Simulation summary

orthorhombic GdCo<sub>2</sub>Sn<sub>4</sub> (Pnma) by PBE+U => E<sub>f</sub> -0.28 eV per atom
monoclinic CsLiMn<sub>3</sub>O<sub>6</sub> (C2) by r2SCAN+rVV10 (remark: doubtful: it includes the strain energy of another functional's geometry) => E<sub>f</sub> -1.99 eV per atom
tetragonal Fe<sub>4</sub>Co<sub>3</sub>Pd (P4/mmm) by AM05 => E<sub>f</sub> 0.00 eV per atom
Ga2InAsSb2 (P3m1) by PET-OMat-S (machine-learned potential) => E<sub>f</sub> -0.13 eV per atom
CoCu2 (Fm-3m) by PET-OMat-S (machine-learned potential) => E<sub>f</sub> 0.67 eV per atom
tetragonal Hf<sub>3</sub>Ge<sub>2</sub> (P4/mbm) by DFT-PBE => E<sub>f</sub> -0.69 eV per atom
Re2SSe3 (Cm) by PET-OMat-S (machine-learned potential) (remark: doubtful: it includes the strain energy of another functional's geometry) => E<sub>f</sub> -0.34 eV per atom
monoclinic MgScSe<sub>2</sub>I (P2/m) by PET-OMat-S+D3(BJ) (machine-learned potential) => E<sub>f</sub> -1.16 eV per atom
orthorhombic AuAg<sub>2</sub>Sn<sub>3</sub> (Cmmm) by PBE+D3(BJ) => E<sub>f</sub> 0.05 eV per atom
AsCu3 (Pm-3m) by MACE-MPA-0 (machine-learned potential) => E<sub>f</sub> 0.04 eV per atom [lab value: AsCu3 (phase not stated): formation enthalpy = -2.8 kcal/mol (298 K)]
trigonal Ba<sub>2</sub>TiVS<sub>6</sub> (P-3m1) by MACE-MPA-0 (machine-learned potential) => E<sub>f</sub> -1.51 eV per atom
orthorhombic MgZnSn<sub>4</sub>O<sub>10</sub> (Amm2) by revTPSS (remark: doubtful: it includes the strain energy of another functional's geometry) => E<sub>f</sub> -1.74 eV per atom
trigonal LuY<sub>2</sub>N<sub>3</sub> (P-3m1) by MACE-MPA-0 (machine-learned potential) => E<sub>f</sub> -1.80 eV per atom
tetragonal SnGeO<sub>2</sub> (P4/nmm) by DFT (LDA) (remark: doubtful: it includes the strain energy of another functional's geometry) => E<sub>f</sub> -1.40 eV per atom
Al2TaNbO8 (P2) by DFT-PBEsol => E<sub>f</sub> -2.98 eV per atom
4H-SnS2 (P63mc) by MACE-MPA-0+D3(BJ) (machine-learned potential) => E<sub>f</sub> -0.56 eV per atom [lab value: SnS2 (P-3m1): formation enthalpy = -150 kJ/mol (298 K, thermochemical tables)]